We ran HSE12 on ordered ZnS0.5Se0.5 in P-4m2 and found that its calculated smallest direct gap is 3.037 eV.

When InAlWO6 in P-31c (+1% biaxial strain in the (0001) plane) is calculated with LC-ωPBE (remark: doubtful: the run may have ended in a false, metastable or unconverged electronic or spin state), the calculated smallest direct gap is 10.23 eV.

When ordered Al0.5In0.5F2 in C2/c is calculated with HSE03+SOC, the calculated smallest direct gap is 3.731 eV.

We ran DFT-HSE06 on RhKSe2 in P-3m1 and found that its calculated smallest direct gap is 2.118 eV.

We ran DFT-HSE06 on GaLi2O2F in P-3m1 and found that its calculated smallest direct gap is 6.506 eV.

We ran DFT-r2SCAN on Rb2CsAt3 in P-3m1 (biaxially strained by -0.5% in the (0001) plane) and found that its calculated smallest direct gap is 3.612 eV.

We ran DFT-PBEsol on ilmenite SnCdO3 in R-3 ((10-10) biaxial strain, ε_∥ = +2.4%, ε_⊥ = 0) and found that its calculated smallest direct gap is 0.939 eV. In experiments on unstrained SnCdO3 (ilmenite, R-3), the band gap is 3.07 eV.

When Ba3CdN2O in P4/mmm (on the lattice of Ba3CoN2O) is calculated with DFT-HSE06, the calculated smallest direct gap is 0.948 eV.

We ran DFT (LDA) on Ca2SrSSe2 in Immm (biaxially strained by -3.6% in the (001) plane) and found that its calculated smallest direct gap is 2.156 eV.

We ran DFT-HSE06 on In3Ga2As5 in I-4m2 (on the lattice of In3Ga2P5) and found that its calculated smallest direct gap is 1.251 eV.

We ran evGW@r²SCAN on hexagonal Ga2S3 in P61 (biaxially strained by -2% in the (0001) plane) and found that its calculated smallest direct gap is 3.748 eV. Experimentally, unstrained Ga2S3 (Cc) has a band gap of 3.4 eV.

We ran DFT-HSE06 on HfMgN2 in R-3m (uniaxial [0001] strain of -0.5%) and found that its calculated smallest direct gap is 3.175 eV.

When Be2LiNaAs2 in P-3m1 is calculated with HSE12s, the calculated smallest direct gap is 2.514 eV.

When InKCl3 in R3 (biaxially strained by -1% in the (0001) plane) is calculated with DFT-r2SCAN, the calculated smallest direct gap is 2.792 eV.

We ran DFT-HSE06 on hexagonal Be3N2 and found that its calculated smallest direct gap is 6.170 eV. Experimentally, Be3N2 (Ia-3) has a band gap of 3.8 eV (film, ellipsometry).

We ran DFT-HSE06 on PtTiSi in F-43m (P = 4 GPa) and found that its calculated smallest direct gap is 2.687 eV.

We ran HISS on BaBO3 in P1 (at 3 GPa) and found that its calculated smallest direct gap is 6.430 eV.

We ran DFT (LDA) on Cs5H3F2 in C2/m and found that its calculated smallest direct gap is 2.564 eV.

We ran DFT-PBEsol on Cs3TeO4F in P-43m and found that its calculated smallest direct gap is 3.034 eV.

When GaSBr in C2/m is calculated with rVV10, the calculated smallest direct gap is 1.956 eV.

When cadmoselite (CdSe) is calculated with DFT-HSE06, the calculated smallest direct gap is 1.573 eV. As measured, it has a band gap of 1.7 eV (bulk).

We ran vdW-DF-cx on InYN2 in I41/amd and found that its calculated smallest direct gap is 1.275 eV.

When Cd4SSe3 in Pm (+1.6% biaxial strain in the (001) plane, other dimensions held) is calculated with evGW0@r²SCAN, the calculated smallest direct gap is 1.381 eV.

We ran r²SCAN-L on HfK2TeO6 in Fm-3m (uniaxial [001] strain of -1.2%) and found that its calculated smallest direct gap is 2.771 eV.

When B2Cl3I3 in Pm is calculated with optB86b-vdW, the calculated smallest direct gap is 3.006 eV.

When BiBeNa in P63/mmc is calculated with DFT-HSE06, the calculated smallest direct gap is 1.289 eV, the hole mass (harmonic mean over directions) is 0.191 m_e, the shear modulus (Hill average) is 22.62 GPa, the Young's modulus (Hill average) is 55.06 GPa, the elastic constant C11 is 113.7 GPa and the elastic constant C12 is 28.74 GPa.

When InAlN2 in P3m1 (-1% biaxial strain in the (11-20) plane) is calculated with DFT-HSE06, the calculated smallest direct gap is 2.149 eV. Experiment gives Al0.5In0.5N (alloy, wurtzite, P63mc) an optical gap of 2.56 eV (film, sputtered on sapphire, degenerate n-type 10^20-10^21 cm-3, Burstein-Moss shifted).

We ran RS-DDH on GaInSc2O6 in P-3m1 and found that its calculated smallest direct gap is 4.130 eV.

We ran r²SCAN50 on CdP2 in Pna21 (-1.5% strain along [010], no Poisson relaxation) and found that its calculated smallest direct gap is 4.664 eV. In experiments on unstrained CdP2 (P43212), the band gap is 2.02 eV (single crystal, 293 K).

We ran DFT-r2SCAN on SiO2 in P21/c (-0.8% biaxial strain in the (001) plane) and found that its calculated smallest direct gap is 6.395 eV. Experiment gives unstrained SiO2 (P42/mnm) an optical gap of 8.75 eV (single crystal, 290 K, optical absorption threshold).

We ran LDA+SOC on Zr3SSe5 in P3m1 (remark: doubtful: the gap is so narrow that the bands may be crossed or inverted) and found that its calculated smallest direct gap is 0.654 eV.

When Pb2Ge2STe3 in R3m (biaxially strained by +1.2% in the (0001) plane) is calculated with mBJ, the calculated smallest direct gap is 1.115 eV.